B2NAs (space group P-4m2), +2% equibiaxial strain in (001), other strain components zero
functional: DFT-HSE06
calculated minimum vertical band gap: 0.860 eV

rock salt NaCl (space group Fm-3m), biaxially strained by +0.75% in the (001) plane
functional: SevenNet-0+D3(BJ) (machine-learned potential)
remark: without LO-TO splitting
maximum zone-center phonon frequency (no LO-TO splitting): 176 1/cm
measured: NaCl (Fm-3m): highest zone-centre phonon 164 cm⁻¹ (film, far-infrared transmission)

ScGaAl2N4 (space group P4mm)
functional: DFT-PBEsol
Debye temperature ΘD from the average sound velocity: 920.8 K

delafossite ScCuO2 (space group R-3m)
functional: rigid-ion Morse (force field)
atomic volume: 13 Å^3/atom
measured: volume 12.75 Å³/atom (diffraction)

SrCa3S4 (space group Pm-3m)
functional: PET-MAD-S 1.6 (machine-learned potential)
Tr(κL)/3 at 300 K: 11.04 W/(m K)
mean phonon thermal conductivity κph at 300 K, excluding phonon-isotope scattering: 11.30 W/(m K)

CdZnTe2 (space group P-4m2)
functional: WC
harmonic mean of the directional hole effective masses: 0.153 m₀

Ga3Pt (space group Pm-3n), on the lattice of Ti3Pt
functional: DFT-r2SCAN
density of states within about 0.2 eV of the Fermi energy: 0.378 states/eV per atom

YSc3Sb4 (space group Pm-3m)
functional: DFT-PBEsol
G_Hill: 37.38 GPa
Young's modulus E in the Hill approximation: 94.98 GPa
highest Γ-point phonon frequency of the simulation cell: 212.4 1/cm
mixing enthalpy with respect to Fm-3m YSb and Fm-3m ScSb: 27.80 meV per atom
ν_VRH: 0.270
longitudinal wave velocity of the polycrystalline aggregate: 4.544 km s⁻¹

Be (space group P63/mmc)
functional: DFT-r2SCAN
ρ × λ parallel to the c axis: 23.35 10⁻¹⁶ Ω m²

MgCdS2 (space group P3m1)
functional: DFT-PBEsol
lowest zone-center optical phonon frequency (negative if imaginary): 59.42 1/cm
Tr(κL)/3 at 300 K: 12.18 W/(m K)
phonon thermal conductivity κph in the plane normal to c at 300 K: 13.35 W/(m K)
c-axis phonon thermal conductivity κph at T = 300 K: 9.833 W/(m K)
mean phonon thermal conductivity κph at 300 K, excluding phonon-isotope scattering: 12.58 W/(m K)

cubic antiperovskite Ca3NSb, -3% equibiaxial strain in (111), other strain components zero
functional: DFT-PBE
calculated E_gap: 0.2 eV

rock salt LiBr, under 5 GPa
functional: DFT-HSE06
calculated minimum vertical band gap: 7.009 eV
measured: LiBr (NaCl structure, Fm-3m) at ambient pressure: band gap 7.6 eV

CSi7 (space group P-4m2)
functional: DFT-PBEsol
calculated E_gap: 0.0 eV

Li3In2 (space group R-3m)
functional: PBEsol+D3(BJ)
density of states within about 0.2 eV of the Fermi energy: 0.204 states/eV per atom

TaHf2N3 (space group P-6m2), on the lattice of TaNb2N3
functional: DFT-PBEsol
ρ × λ parallel to the c axis: 20.13 10⁻¹⁶ Ω m²

Ti2CS MAX phase, under 5 GPa
functional: DFT-PBEsol
calculated E_gap: 0.0 eV
measured: Ti2CS (MAX phase, P63/mmc) at ambient pressure: band gap 0 eV (a metal, no gap)

γ-TiAl (space group P4/mmm)
functional: MEAM (force field)
atomic volume: 17 Å^3/atom

RhAl (space group P63/mmc)
functional: DFT-PBEsol
atomic volume: 14 Å^3/atom

B1 ScS, +0.8% axial strain in the [001] direction
functional: PET-MAD-S 1.6 (machine-learned potential)
ΔE vs. the undeformed cell: 0.778 meV per atom
longitudinal stress in uniaxial tension (+) or compression (−): 1.758 GPa

B3 AlSb, +1.5% axial strain in the [110] direction
functional: MACE-MPA-0 (machine-learned potential)
atomic volume: 30 Å^3/atom
measured: unstrained AlSb (F-43m): volume 28.86 Å³/atom (diffraction)

GaYN2 (space group P-4m2)
functional: LAK
calculated E_gap: 1.1 eV

wurtzite ZnSe (space group P63mc)
functional: Stillinger-Weber (force field)
atomic volume: 23 Å^3/atom
measured: volume 22.39 Å³/atom (diffraction)

fcc Sr
functional: MS2
calculated E_gap: 0.0 eV
measured: band gap 0 eV (fcc, a metal, no gap)

Ti6AlInC2 (space group Fm-3m)
functional: PET-MAD-S 1.6 (machine-learned potential)
B0: 149 GPa

YScInN3 (space group P3m1)
functional: DFT-PBEsol
B0: 185 GPa

rock salt CaO (space group Fm-3m), +3% axial strain in the [001] direction
functional: PET-MAD-S 1.6+D3(BJ) (machine-learned potential)
ΔE vs. the undeformed cell: 7.051 meV per atom
longitudinal stress in uniaxial tension (+) or compression (−): 5.238 GPa

ZnTe (space group F-43m), +2% uniaxial strain along [111]
functional: DFT-PBEsol
B0: 49 GPa
measured: unstrained ZnTe (zincblende, F-43m): bulk modulus 51 GPa

Ca2ZnP2 (space group I4/mmm)
functional: DFT-PBEsol
elastic stiffness coefficient c11: 92.55 GPa
elastic stiffness coefficient c12: 31.83 GPa
elastic stiffness coefficient c13: 9.27 GPa
elastic stiffness coefficient c33: 114.2 GPa
elastic stiffness coefficient c44: -2.71 GPa

AlBAs2 (space group R3m), under 10 GPa
functional: PBE+D3(BJ)
remark: doubtful: the gap is so narrow that the bands may be crossed or inverted
calculated minimum vertical band gap: 0.912 eV

GaAlN2 (space group P4/mmm), -2% uniaxial strain along [001]
functional: DFT-r2SCAN
ΔE vs. the undeformed cell: 3.672 meV per atom
longitudinal stress in uniaxial tension (+) or compression (−): -6.668 GPa

brucite MgH2O2, under 3 GPa
functional: HSE06@PBE
calculated E_gap: 6.8 eV

SrAgP (space group P63/mmc)
functional: HSE06@PBE
calculated E_gap: 1.0 eV